* monoclinic In3Al5PAs7 (Cm), Zn incorporated on the Al sublattice (site 2 of 5), 1 in 15: PBEsol computed maximum bandgap in the neighbourhood of the Fermi energy 0.558 eV, computed energy gap between occupied and unoccupied states 0.000 eV
* cubic zinc dioxide, Se incorporated on the O sublattice, 1 in 32: r²SCAN+D4 computed maximum bandgap in the neighbourhood of the Fermi energy 2.466 eV, computed energy gap between occupied and unoccupied states 2.466 eV [expt.: ZnO2 (Pa-3): band gap 4.5 eV (nanostructure, optical measurement)]
* trigonal Bi4Sb2Se3Te6 (P3m1), neutral Sb antisite on the Bi site (site 2 of 4), 45-atom cell: HSE06+D3(BJ) computed maximum bandgap in the neighbourhood of the Fermi energy 0.636 eV, computed energy gap between occupied and unoccupied states 0.636 eV
* monoclinic La2Ni2O5 (C2/c): B3LYP computed maximum bandgap in the neighbourhood of the Fermi energy 2.990 eV, computed energy gap between occupied and unoccupied states 2.990 eV, largest local spin magnetic moment μ_spin 1.678 μB
* tetragonal Fe4TiSi3 (P4/mmm), Ge incorporated on the Si sublattice (site 3 of 3), 1 in 12: SCAN0 computed maximum bandgap in the neighbourhood of the Fermi energy 2.223 eV, computed energy gap between occupied and unoccupied states 2.223 eV
* orthorhombic Zn7S3Te4 (Imm2): optB86b-vdW computed maximum bandgap in the neighbourhood of the Fermi energy 0.539 eV, computed energy gap between occupied and unoccupied states 0.539 eV
* trigonal mercury dibromide (HgBr2) (P-3m1), neutral Br self-interstitial, 27-atom cell: HSE06+D3(BJ) computed maximum bandgap in the neighbourhood of the Fermi energy 0.831 eV, computed energy gap between occupied and unoccupied states 0.000 eV [expt.: undoped HgBr2 (Cmc21): band gap 3.5 eV]
* trigonal GaAl3P3Sb (P3m1), neutral missing Ga atom, 32-atom cell: M05 (remark: doubtful: the moment doesn't fit the electron count, so bands are partly filled on this k-mesh) computed maximum bandgap in the neighbourhood of the Fermi energy 0.510 eV, computed energy gap between occupied and unoccupied states 0.000 eV, net spin magnetization integrated over the cell 2 μB, largest local spin magnetic moment μ_spin 0.239 μB